Calculated properties

| Crystal | Space group | Case | Theory | Volume [Å³/atom] | experiment |
|---|---|---|---|---|---|
| orthorhombic SiSe2 | Ibam | +1.5% biaxial strain in the (001) plane | CHGNet 0.3.0+D3(BJ) (machine-learned potential) | 26.7 | unstrained SiSe2 (Ibam): volume = 28.28 Å³/atom (diffraction) |
| WMoSe4 | P-6m2 | - | GFN1-xTB (tight binding) | 19.3 | - |
| BaAl2SnO6 | R32 | - | SevenNet-0 (machine-learned potential) | 11.5 | - |
| cubic ZnTe | - | - | bond-order (force field) | 27.4 | volume = 28.08 Å³/atom (diffraction) |